DFT results

Crystal & Space group & System & Theory & Remark & Volume [Å³/atom] & measured \\
\hline
Ni4Mo3WO16 & C2 & - & BEEF-vdW & - & 11 & - \\
Nb2ZrSeTe5 & P3m1 & - & rev-vdW-DF2 & - & 26 & - \\
HfMn2Cu3 & P4/mmm & - & PBEsol & - & 14 & - \\
Mg2AgAu3Cu10 & Cm & - & PET-MAD-S 1.6 (machine-learned potential) & - & 14 & - \\
Pb5SnSe6 & P-3m1 & +3% biaxial strain in the (11-20) plane & PBEsol & - & 29 & - \\
Mg3RhO6 & R-3 & - & r2SCAN & - & 11 & - \\
Zr3ZnIn2 & P4/mmm & - & PET-MAD-S 1.6 (machine-learned potential) & - & 21 & - \\
HfZnGa2 & P4/mmm & - & MS-PBEl & - & 16 & - \\
ordered Ba0.5Sr0.5Se0.75Te0.25 & I4/mmm & at a pressure of 4 GPa & r2SCAN & - & 33 & - \\
ordered In0.75Ga0.25Sn & Cmmm & - & PBEsol & - & 25 & - \\
YHf2Al4 & I4/mmm & -1.6% equibiaxial strain in (001) & r2SCAN & - & 20 & - \\
VO2(R) & - & uniaxial strain ε = -0.75% along [110] & r2SCAN & - & 10 & unstrained VO2 (P42/mnm): volume = 9.77 Å³/atom (diffraction) \\
TaTe2 & Pa-3 & - & rVV10 & - & 28 & TaTe2 (C2/m): volume = 26.32 Å³/atom (diffraction) \\
VRh & Pmma & - & PET-OMat-S (machine-learned potential) & - & 14 & VRh (P4/mmm): volume = 13.58 Å³/atom (diffraction) \\
Cd2Be3S3Se2 & Imm2 & - & r2SCAN & - & 19 & - \\
C6HF2N3O6 & C2 & at a pressure of 1.5 GPa & PET-OMat-S+D3(BJ) (machine-learned potential) & - & 11 & - \\
TlGa2 & I4/mmm & - & PBEsol & - & 22 & - \\
2H-NbSe2 & - & - & r2SCAN+D3(BJ) & doubtful: a label or description may not fit the structure that was computed & 22 & volume = 21.44 Å³/atom (diffraction) \\
TiSiC2 & P63mc & - & MACE-MPA-0 (machine-learned potential) & - & 12 & - \\
ordered Ga0.5Al0.5Se & I4/mcm & +1.5% equibiaxial strain in (001) & r2SCAN & - & 24 & - \\
KFeAlH6 & P312 & - & r2SCAN & - & 10 & - \\
Co6N & P-31m & AFM stacking of FM (0001) layers & PBEsol & - & 10 & - \\
BaMgBiF & P4/nmm & - & HSE06 & - & 27 & - \\
PdNi7Ge4 & P-3m1 & - & r2SCAN & - & 12 & - \\